- AgAlSe2 (space group P-4m2): DFT (PBEsol) volume 24 Å3/atom [measured: AgAlSe2 (I-42d): volume 23.83 Å³/atom (diffraction)]
- AuAg3 (space group P-6m2): rSCAN volume 17 Å3/atom
- Cu2BeSiTe4 (space group I-42m): HSE06 hybrid DFT volume 25 Å3/atom
- Ga3AlAs2Sb2 (space group R3m), -2% uniaxial strain along [1-100]: GAM volume 28 Å3/atom
- Al5GaPAs5 (space group P3m1), ε_biax = +2.4% in the (0001) plane: r2SCAN meta-GGA volume 23 Å3/atom
- Sn2In3 (space group P-3m1): r2SCAN+SOC volume 29 Å3/atom
- BiTaO5 (space group P4/n): vdW-DF3-opt2 volume 14 Å3/atom
- MoTiTe4 (space group Pmmn): rVV10 volume 27 Å3/atom
- Si4GeSn3 (space group P2): r2SCAN+rVV10 volume 25 Å3/atom
- In2SrH2 (space group P-3m1): DFT-LDA volume 18 Å3/atom
- TiAg (space group Pmma), +2.4% biaxial strain in the (010) plane: HSE06 hybrid DFT volume 18 Å3/atom [measured: unstrained TiAg (P4/mmm): volume 17.17 Å³/atom (diffraction)]
- antiperovskite SnCa3O, ε_biax = -0.75% in the (111) plane: rSCAN volume 22 Å3/atom [measured: unstrained SnCa3O (Pm-3m): volume 22.59 Å³/atom (diffraction)]